DFT results

PBEsol run on BeZnCd4S6 (beryllium zinc cadmium sulfide) (#8) finished: volume per atom = 22 Å3/atom
WC run on rock-salt strontium oxide, -2.4% (110) biaxial strain finished: E_strain = 12.44 meV/atom, mean in-plane stress σ∥ (positive = tensile) = -4.929 GPa
r2SCAN run on Cr8Al3B (chromium aluminum boride) (#89) finished: volume per atom = 12 Å3/atom
HSE06 run on intermetallic NbRu2Mo5 (#139) finished: calculated VBM–CBM gap = 0.0 eV
LDA run on aluminum selenide (Al2Se3) (#44) finished: volume per atom = 24 Å3/atom [experiment: Al2Se3 (Cc): volume = 24.63 Å³/atom (diffraction)]
r2SCAN run on Pb2Sn2SSe3 (#25) (remark: without LO-TO splitting) finished: highest optical phonon frequency at Γ = 194 cm-1
r2SCAN-L run on LaRhP (lanthanum rhodium phosphide) (#187) finished: near-Fermi-level density of states (DOS, window half-width ≈ 0.2 eV) = 0.672 states/eV per atom, Fermi-surface average of vF = 4.088 10⁵ m/s
HSE06 run on CsZnP (cesium zinc phosphide) (#187) finished: lowest optical-branch frequency at the BZ center (negative for an imaginary mode) = 65.40 cm-1
HSE06 run on intermetallic SrYAl4 (#119) finished: near-Fermi-level density of states (DOS, window half-width ≈ 0.2 eV) = 0.536 states/eV per atom, single-crystal elastic constant C11 = 57.59 GPa, single-crystal elastic constant C12 = 67.82 GPa, single-crystal elastic constant C13 = 35.91 GPa, single-crystal elastic constant C33 = 130.1 GPa, single-crystal elastic constant C44 = 38.01 GPa
r2SCAN run on intermetallic YPd2AlGa2 (#164), at the lattice parameters of YPd2ZnGa2 finished: ρλ along the c-axis = 14.53 10⁻¹⁶ Ω m²
r2SCAN run on LaPtGe3 (lanthanum platinum germanide) (#107), under uniaxial strain of +3% in the [001] direction finished: near-Fermi-level density of states (DOS, window half-width ≈ 0.2 eV) = 0.244 states/eV per atom, E_strain = 6.452 meV/atom, uniaxial stress σ (positive in tension) = 3.280 GPa
PBEsol run on intermetallic SrLaYAg (#99) finished: formation energy = -0.1 eV per atom
PET-OMat-S (machine-learned potential) run on Mo2Sn3Ge (molybdenum tin germanide) (#42), at the lattice parameters of Mo2Sn3Pb finished: lowest optical-branch frequency at the BZ center (negative for an imaginary mode) = 82.28 cm-1
HSE12 run on VFeF6 (R-3), -1% biaxial strain in the (0001) plane finished: volume per atom = 13 Å3/atom
r2SCAN run on Mg2CdZn3Te6 (magnesium cadmium zinc telluride) (#156), +1.6% (0001) biaxial strain finished: calculated VBM–CBM gap = 1.6 eV
HSE06 run on CsAlSe3 (Cc), +1.6% biaxial strain in the (001) plane, other dimensions held (remark: doubtful: two programs disagree under PBEsol) finished: min. Cs–1NN distance = 3.776 Å, maximum distance from Cs to its first-shell neighbors = 4.163 Å